First-principles data

O1 Sn3 Ti5 [P63/mcm, hexagonal], wavelength: 633, thickness: 10 by DFT-PBEsol -> minimum ħω_p over polarizations 1.71 eV, Ep,mid/Ep,max of the three principal plasma energies 0.50, reflectivity R(λ = 633 nm) 53 %, localized surface plasmon resonance quality factor −ε1/ε2 at 633 nm 0.00, lightness index L* 76, a* 0.00
Co2 Fe1 Si1 [Fm-3m, cubic] by DFT (r2SCAN) -> largest atomic magnetic moment 3.10 μ_B, magnetization 1.59 T [measured: ordered moment = 2.6 μB (L2_1 full Heusler, for Fe, 300 K, XMCD at L2), saturation magnetisation = 1.546 T (bulk)]
antiperovskite Mn3InN by DFT (r2SCAN) -> largest atomic magnetic moment 3.29 μ_B, magnetization 0.59 T, abs(P(EF)) 12 %, energetic preference for ferromagnetism over the lowest-lying alternative ordering -99 meV per magnetic atom [measured: saturation moment per atom = 0.618 μB (perovskite, ferromagnetic, per Mn atom)]
Al1 S1 Sm2 [Cmcm, orthorhombic] by DFT (r2SCAN) -> density ρ 6.07 g/cm3, E_compound − E_competing phases 8 meV/atom, DOS at EF 0.53 per eV per atom
Cu2 Ge1 Mg1 Te4 [I-42m, tetragonal] by hybrid DFT (HSE06) -> calculated Eg^dir 0.92 eV, calculated band gap with SOC 0.66 eV
(1 5 1) MAB phase manganese aluminum boride surface by DFT (r2SCAN) -> electron work function 4.54 eV
In1 Mg1 Tl1 [P-62m, hexagonal] by r²SCAN, with independent particles -> imaginary refractive index k of the film at 193 nm 1.62, real part of the film's complex refractive index at 193 nm 0.25
Rb2Zn3SiAs4 [C222] by perturbation theory (r²SCAN) -> AMSET input high-frequency relative permittivity 8.1
B1 In4 N3 Ti8 [P-3m1, trigonal] by DFT (r2SCAN) (remark: without scattering by electrons; metallic, and in good metals electrons carry most of the heat; the lattice part leaves out scattering by electrons, so may be too high) -> κph,a (300 K, r2SCAN BTE) 17.55 W/mK, lattice thermal conductivity along the b axis at 300 K (BTE, r2SCAN) 17.55 W/mK, phonon thermal conductivity along the c axis at 300 K from r2SCAN Boltzmann transport calculations 7.54 W/mK, average lattice thermal conductivity κL at 300 K without isotope scattering (Boltzmann transport equation, r2SCAN) 14.85 W/mK, max. principal κL (300 K, BTE, r2SCAN) 17.55 W/mK
Al1 Cd1 Sb1 Se1 [R3m, rhombohedral] by DD-RSH-CAM with spin-orbit coupling -> calculated DD-RSH-CAM minimum direct gap minus fundamental gap 0.00 eV
Mg2 N2 Zr1 [P-3m1, trigonal] by optB86b-vdW -> formation energy from the elements -1.19 eV/atom
Be2 Cu1 Ga1 Te4 [I-42m, tetragonal] by hybrid DFT (HSE06) -> formation energy from the elements -0.44 eV/atom
Al1 Gd3 O6 [P-1, triclinic] by hybrid DFT (HSE06) -> calculated Eg 4.82 eV
S2 Sc3 Se1 [Immm, orthorhombic] by DFT-PBEsol -> formation energy from the elements -1.89 eV/atom
La2PtO4 [I4/mmm] by DFT (r2SCAN) -> average volume per atom 15.1 Å³/atom
Sc5HfC4 [C2/m] by DFT (r2SCAN) -> formation energy from the elements -0.68 eV/atom